First-principles data

As measured, LiInO2 (I41/amd) has a = 4.312, c = 9.342 Å (single crystal, diffraction). With PBEsol, we obtain for LiInO2 in I41/amd an a-axis length of 4.339 angstrom, a c-axis length of 9.269 angstrom, a D_calc of 5.852 g/cm³, an average nearest-neighbor distance of 2.174 angstrom, a distance from oxygen to the closest atom in its first coordination shell of 2.174 angstrom and a longest O bond length in the first coordination shell of 2.456 angstrom. Calculations on monoclinic ordered Si2.5Ge0.5N4 in No. 6 ((100) biaxial strain, ε = -0.8%) with PBEsol yield a hole effective mass mh* harmonically averaged over directions of 1.082 m0, a strain-induced change in total energy of 2.004 meV/atom and a mean in-plane normal stress in the tension-positive convention of -3.652 GPa. With MACE-MPA-0 (machine-learned potential), we obtain for Mn2ReCSn in P4/mmm (remark: without LO-TO splitting) a top zone-centre optical mode of 478 cm^-1. As measured, MnFe2O4 (Fd-3m) has a volume of 10.96 Å³/atom (diffraction). With rigid-ion Morse (force field), we obtain for cubic MnFe2O4 in No. 216 an atomic volume of 10.8 Å3/atom. With PBE, we obtain for TiGa2AlP4 in Pm an atomic volume of 21.4 Å3/atom. With PBE, we obtain for monoclinic Y3Sc2InN6 in No. 10 (uniaxially strained by +1.5% along [100]) a theoretical minimum vertical band gap of 0.619 eV. With PET-OMAD-S (machine-learned potential), we obtain for trigonal ordered Ta0.5Nb0.5N in No. 164 (remark: without LO-TO splitting) a top zone-centre optical mode of 662 cm^-1. Calculations on trigonal MgGe2SnSe5 in No. 156 with LDA yield a formation energy per atom of -0.43 eV atom⁻¹.